DFT results

We ran GGA-PBEsol on SnPbCs2Br2Cl4 in I4/mmm and found that its V/N is 36 Å3/atom.

When unstrained CoCs3Br5 (I4/mcm) is measured, the volume is 37.39 Å³/atom (diffraction). When CoCs3Br5 in I4/mcm ((001) in-plane biaxial strain of -2%) is calculated with SevenNet-0 (machine-learned potential), the V/N is 41 Å3/atom.

We ran GGA-PBE on a 2D slab of AsSbSTe2 (in-plane strain: -1%, biaxial) and found that its ionization energy is 4.8 eV.

We ran GGA-PBEsol on Al2Ni in I4/mmm (+1% (001) biaxial strain, out-of-plane dimension fixed) and found that its computed band gap Eg is 0.0 eV.